* cubic SrF<sub>2</sub>: HSE06+D3 TO phonon at Γ 222 cm⁻¹ [experiment: zone-centre TO phonon = 217 cm⁻¹ (fluorite)]
* cristobalite-type BPO<sub>4</sub>: DFT-LDA formation energy -2.65 eV/atom
* clausthalite (PbSe): DFT-LDA bulk modulus 58 GPa [experiment: bulk modulus = 54.1 GPa (298 K)]
* epsilon-Cu<sub>3</sub>Sn (space group Cmcm, #63): DFT (PBE) formation energy 0.01 eV/atom [experiment: Cu3Sn (phase not stated): formation enthalpy = -8 kcal/mol (298 K)]
* pyrite-type MnTe<sub>2</sub>: B3LYP calculated band gap 1.33 eV
* Cu<sub>3</sub>Mg(OH)<sub>6</sub>Cl<sub>2</sub> (space group P-3m1, #164): BEEF-vdW longitudinal speed of sound 4.65 km/s, transverse speed of sound 2.67 km/s, Debye temperature 382 K
* PrPt2 (space group Fd-3m): PBE0 volume 19.6 Å³/atom [experiment: volume = 19.09 Å³/atom (diffraction)]
* HgIn2Se4 (space group I-4): revPBE+D3 calculated least direct gap 0.64 eV [experiment: band gap = 1.58 eV (experimental column of Table 2)]
* orthorhombic NdFeO<sub>3</sub>: revPBE+D3 (remark: in its own antiferromagnetic order; 4f moments left out) magnetic moment 0.00 μB/atom
* cubic Laves phase LuIr<sub>2</sub>: SCAN lattice constant a 7.400 Å [experiment: a = 7.453 Å (diffraction)]
* L12 Cu3Au (space group Pm-3m): optB88-vdW elastic constant C33 174 GPa, elastic constant C44 59.0 GPa, elastic constant C66 59.0 GPa [experiment: C44 = 66.3 GPa (single crystal)]
* L12 YbIn<sub>3</sub>: r2SCAN meta-GGA formation energy -0.49 eV/atom